Computed values

InGaAlN3 (P3m1) | DFT (PBEsol) | computed direct gap E_g,dir: 0.806 eV
Bi2 Li5 Na1 (P3m1) | HSE06 hybrid DFT | computed direct gap E_g,dir: 1.067 eV
Hf1 O6 Si2 (C222) | DFT (PBE) | computed direct gap E_g,dir: 5.306 eV
B1 N1, 2D sheet | HSE06@PBE | computed direct gap E_g,dir: 6.134 eV
BaTiO3 (I4/m) | DFT-LDA | computed direct gap E_g,dir: 2.546 eV; vs measured: BaTiO3 (tetragonal, P4mm): smallest direct gap 3.13 eV (single crystal, 298 K, from k^2 extrapolation, optical absorption edge)
Al2 As1 P1 (R3m), -0.75% (0001) biaxial strain | DFT (PBE) | computed direct gap E_g,dir: 2.185 eV
Al1 Ga2 In1 O6 (R3), under 6 GPa | DFT (PBE) | computed direct gap E_g,dir: 3.024 eV
Bi2 O6 Ti1 Zn1 (Amm2) | WC | computed direct gap E_g,dir: 2.877 eV
O5 Ta2 (Pbam), [010]–[100] shear strain: +1.12% | DFT (PBE) | computed direct gap E_g,dir: 2.999 eV; vs measured: unstrained O5 Ta2 (Amm2): band gap 4.0 eV (powder, diffuse reflectance)
K2 Nb1 O6 Ta1 (Amm2), +1.5% (001) biaxial strain | HSE06 hybrid DFT | computed direct gap E_g,dir: 3.052 eV
SnSSe (C2/m), -1.5% uniaxial strain along [010] | PBE+D3(BJ) | computed direct gap E_g,dir: 1.007 eV
Cu3 S2 Se2 V1 (Cmm2), +1.2% (010) biaxial strain | r2SCAN meta-GGA | computed direct gap E_g,dir: 1.376 eV
Hf2 S3 Se3 Ti1 (P3m1), +2.4% (0001) biaxial strain | GW (G₀W₀@PBE) | computed direct gap E_g,dir: 1.131 eV
S3 Te1 W2 (Imm2), under uniaxial strain of +1% in the [100] direction | mBJ | computed direct gap E_g,dir: 0.594 eV
Al2 Ga1 P3 (P3m1), -0.8% (0001) biaxial strain | PBE0@PBE | computed direct gap E_g,dir: 3.881 eV
Cd2 Mg1 O4 Sn1 (P4mm), under 10 GPa | PBE+D3 | computed direct gap E_g,dir: 1.136 eV
O2 Sn1, 2D sheet, uniaxially strained in-plane by +2%, normal to a shortest lattice vector, remaining dimensions unchanged | HSE06 hybrid DFT | computed direct gap E_g,dir: 4.842 eV
Bi2 O6 Pb1 Zn1 (R3) | DFT (PBE) | computed direct gap E_g,dir: 1.623 eV
Zn4SSeTe2 (P-42m) | GLLB-SC | computed direct gap E_g,dir: 1.763 eV
WSSe, sheet | HSE06 hybrid DFT | computed direct gap E_g,dir: 2.352 eV
La2YAlO6 (P4/mmm) | HSE03 | computed direct gap E_g,dir: 2.986 eV
Ba3 Nb2 O9 Sr1 (P3̄m1), -1.5% (0001) biaxial strain | SCAN | computed direct gap E_g,dir: 3.453 eV
Al1 N3 Sc1 Y1 (P3m1) | B3LYP | computed direct gap E_g,dir: 3.116 eV
defect chalcopyrite HgGa2S4 (I-4), +1% biaxial strain in the (001) plane | HSE06@PBE | computed direct gap E_g,dir: 2.654 eV; vs measured: unstrained HgGa2S4 (I-4): smallest direct gap 2.85 eV (single crystal, 300 K, approximate, onset of direct transitions, Schottky barrier photosensitivity spectrum)